Computed values

NiPd [P-6m2] was studied in EAM (force field) (remark: without LO-TO splitting), where its highest optical phonon frequency at Γ equals 248 cm-1.

Within DFT-PBEsol, ordered CdSe0.25Te0.75 [Cm] is found to have a shortest interatomic distance involving Cd of 2.664 Å.

Ta2Nb4C3 [C2/m] (ordered C2/m structure with 39% unlike-atom pairs) was studied in DFT-PBEsol, where its theoretical E_g equals 0.00 eV.

Pb2ZrTiO6 [P4mm] was studied in DFT-PBE, where its frequency of the lowest Γ-point optical mode (negative values denote imaginary frequencies) equals 46.02 cm-1, its mean clamped-ion dielectric constant equals 6.168, its n_∞ (orientational average) equals 2.483 and its optical birefringence (extraordinary minus ordinary) equals -0.084. In the lab, PbZr0.5Ti0.5O3 (alloy, P4mm) shows a refractive index of 2.54 (film, ellipsometry at 633 nm). In the lab, PbZr0.5Ti0.5O3 (perovskite, P4mm) shows an electronic permittivity of 5.64 (film, spectroscopic ellipsometry).

Y2Sc5GaN8 [C222] was studied in DFT (r2SCAN), where its theoretical E_g equals 0.75 eV.

AsCl3 [P212121] was studied in r2SCAN+D3(BJ), where its longest Cl bond length in the first coordination shell equals 2.198 Å.

Within DFT (LDA), CaAl2HfO6 [Imm2] ([100] axis strained uniaxially by +2.4%) is found to have a hole effective mass (harmonic mean over directions) of 1.254 m0.

WMoS2Te2 [P-6m2] was studied in PBE+D3(BJ), where its frequency of the lowest Γ-point optical mode (negative values denote imaginary frequencies) equals 30.16 cm-1.

Al8As7Bi [Pmm2] was studied in PET-OMat-S (machine-learned potential), where its bulk elastic modulus equals 62 GPa.

Sr2TiSnO6 [Pmm2] was studied in DFT (r2SCAN) (remark: doubtful: it includes the strain energy of another functional's geometry), where its formation energy from the elements equals -2.99 eV/atom.

Within MACE-MPA-0 (machine-learned potential), ZrHfGe2Si2 [C2] is found to have a VRH shear modulus G of 81.19 GPa, a Young's modulus (Voigt–Reuss–Hill average) of 200.7 GPa, a VRH Poisson's ratio of 0.236, a longitudinal wave velocity of the polycrystalline aggregate of 5.544 km/s, a shear sound speed (polycrystalline) of 3.259 km/s and an elastic-constant Debye temperature T_D of 417.8 K.

AuScO2 [P6_3/mmc] (+1.5% (0001) biaxial strain) was studied in GLLB-SC, where its theoretical direct gap E_g,dir equals 3.830 eV.

Within PET-OMAD-S (machine-learned potential), Rb2AgInBr6 [Fm-3m] is found to have a bulk elastic modulus of 27 GPa.

Within DFT (r2SCAN), Au2Ga [I4/mmm] (remark: without LO-TO splitting) is found to have a highest optical phonon frequency at Γ of 128 cm-1.

CdHg6Se2Te5 [R3m] was studied in MACE-MPA-0 (machine-learned potential), where its formation energy from the elements equals -0.23 eV/atom.

In3Al2GaSb3As3 [Cm] was studied in PET-MAD-S 1.6 (machine-learned potential), where its elastic-constant Debye temperature T_D equals 242.4 K.

MgBe2N2 [P-3m1] was studied in r2SCAN+D4, where its frequency of the lowest Γ-point optical mode (negative values denote imaginary frequencies) equals 334.4 cm-1, its mean clamped-ion dielectric constant equals 4.355, its n_∞ (orientational average) equals 2.087 and its optical birefringence (extraordinary minus ordinary) equals 0.060.

PtPd3Si4 [Pm] (+1.2% (010) biaxial strain) was studied in DFT-PBE, where its atomic volume equals 15.2 Å³ per atom.

Al3PAs2 [P3m1] was studied in DFT (LDA), where its atomic volume equals 21.6 Å³ per atom.

W7Nb [P-4m2] was studied in DFT-PBEsol, where its cell parameter a equals 5.058 Å, its c equals 5.038 Å, its mass density equals 17.78 g/cc, its average distance from each atom to its closest neighbor equals 2.595 Å, its shortest center-to-vertex distance in the W coordination polyhedron equals 2.519 Å and its longest W bond length in the first coordination shell equals 3.106 Å.

ε-FeSi [P2_13] (-2% (111) biaxial strain) was studied in PBE0, where its theoretical E_g equals 2.22 eV. Experimentally, unstrained FeSi (P213) has a band gap of 0.06 eV (electrical transport).

Within DFT (LDA), EuScAl8 [C2/m] ([010] axis strained uniaxially by -2.25%) is found to have a density of states within about 0.2 eV of the Fermi energy of 0.532 states/eV per atom, a spin polarization near the Fermi level of 15.77 %, a largest local spin magnetic moment μ_spin of 6.513 Bohr magnetons, an E_strain of 1.504 meV atom⁻¹ and a uniaxial normal stress (compression negative) of -1.050 GPa.

rock-salt PbSe [Fm-3m] (started as rocksalt) was studied in DFT (LDA), where its atomic volume equals 28.1 Å³ per atom. As measured, it has a volume of 28.45 Å³/atom (120 K, diffraction).

Within DFT (r2SCAN), CsBa2PI2 [P-6m2] (remark: without LO-TO splitting) is found to have a highest optical phonon frequency at Γ of 223 cm-1.

Within MEAM (force field), Mn3Fe2Ni [Pmm2] (remark: without LO-TO splitting) is found to have a highest optical phonon frequency at Γ of 235 cm-1.

Co5Mo3 [R32] was studied in PET-OMat-S (machine-learned potential) (remark: without LO-TO splitting), where its highest optical phonon frequency at Γ equals 309 cm-1.

NiPt [Pm-3m] (on the lattice of NiHg) was studied in DFT-PBEsol (remark: without LO-TO splitting), where its highest optical phonon frequency at Γ equals 135 cm-1.

Within MACE-MPA-0+D3(BJ) (machine-learned potential), InAlO3 [R-3c] is found to have a formation energy from the elements of -2.45 eV/atom.

Within PET-OMat-S (machine-learned potential), Sr2ZrSnO6 [Fm-3m] is found to have an atomic volume of 14.2 Å³ per atom.

Within DFT-PBEsol, ordered In0.75Ga0.25N [P3m1] is found to have a bulk elastic modulus of 144 GPa.

Within DFT-PBE, KF [Fm-3m] is found to have a mass density of 2.422 g/cc, an average distance from each atom to its closest neighbor of 2.711 Å, a cell parameter a of 5.422 Å and an average distance from the K site to its 6 nearest neighbors of 2.711 Å. When it is measured, the density is 2.48 g/cm³ (cubic, 298 K) and a = 5.347 Å (298 K).

Within BLYP, PbSrZr2O6 [P4/mmm] (pressurized to 3 GPa) is found to have a theoretical E_g of 3.11 eV.